DFT results

[PBEsol] Si3GeSn2 [Imm2, #44]: formation enthalpy = 0.12 eV per atom
[optB88-vdW] δ-hafnium(III) nitride, (001) slab, slab thickness = 15.9 Å: average DOS within approximately ±0.2 eV of the Fermi level = 0.317 states/eV per atom
[SevenNet-0 (machine-learned potential)] FeCoNi [I4mm] (remark: doubtful: it relaxed to a cell whose proportions differ from the given one's by over 8%): VRH shear modulus G = 43.18 GPa, aggregate Young's modulus Y (VRH) = 103.4 GPa, elastic constant C11 = 116.4 GPa, elastic constant C12 = -4.79 GPa, elastic constant C13 = 50.93 GPa, elastic constant C33 = 97.76 GPa; vs observed: FeCoNi (alloy, Fm-3m): Young's modulus = 174 GPa (isotropic average from single-crystal sound velocities); FeCoNi (fcc, Fm-3m): shear modulus = 62.1 GPa
[PBE] Cu3Ni [Pm-3m] (remark: doubtful): average DOS within approximately ±0.4 eV of the Fermi level = 0.584 states/eV per atom
[PBEsol] SnSrS3 [Pnma, #62]: unit cell dimension a = 8.124 Å, b = 3.871 Å, c-axis lattice parameter = 14.11 Å
[PBE] Ga5NP4 [R3m, #160], neutral missing P atom (site 4 of 4), supercell size: 30 atoms: average displacement of first-nearest-neighbor atoms away from the defect site = -0.180 Å, largest displacement magnitude among host-lattice atoms = 0.337 Å
[PBE+D3(BJ)] wurtzite-derived zinc silicon nitride, (010) slab, slab thickness = 9.5 Å (remark: doubtful: it includes the strain energy of another functional's geometry): surface energy = 2.36 J m⁻²
[LDA] SnZrS3Se [P3m1, #156], neutral S-on-Se antisite, 24-atom supercell, referenced to the pure elements (remark: doubtful: it includes the strain energy of another functional's geometry): formation energy E_f = -0.48 eV
[rSCAN] W3Ge2Si4 [C2/m, #12], (001) slab, slab thickness = 18.0 Å: work function = 4.13 eV
[MACE-MPA-0 (machine-learned potential)] CuAl [P6_3/mmc, #194], Au incorporated on the Cu sublattice, site fraction 1/18: substitutional energy = -0.28 eV
[PBE+D3(BJ)] 3R-WS2 [R3m], Mo substituting for W, 1 in 16: substitutional energy = -0.19 eV
[PBEsol] In2GaAl2As5 [R3m], (11-20) surface, 4.1 Å film: average nearest-neighbor distance = 2.460 Å, slab thickness d between the centres of the outermost atoms = 2.886 Å, min. internuclear distance = 2.398 Å
[PBEsol] rock-salt indium monophosphide, neutral missing In atom, supercell size: 32 atoms (remark: doubtful): average DOS within approximately ±0.4 eV of the Fermi level = 0.525 states/eV per atom
[r2SCAN] NaCl-type lithium bromide, neutral missing Br atom, supercell size: 54 atoms: M_tot per cell = 1 μB, largest single-site spin moment (m_max) = 0.023 μB
[LDA] Ga3P2As [I-4m2, #119], (100) slab, slab thickness = 7.7 Å: average nearest-neighbor distance = 2.331 Å, slab thickness d between the centres of the outermost atoms = 6.333 Å, min. internuclear distance = 2.302 Å
[PBEsol0] CuPt-ordered In0.5Al0.5P, neutral P-on-In antisite, supercell size: 28 atoms (remark: doubtful): theoretical widest gap in the density of states around EF = 1.644 eV; vs observed: In0.5Al0.5P (zincblende random alloy, F-43m): smallest direct gap = 2.6 eV (film, low-temperature optical absorption)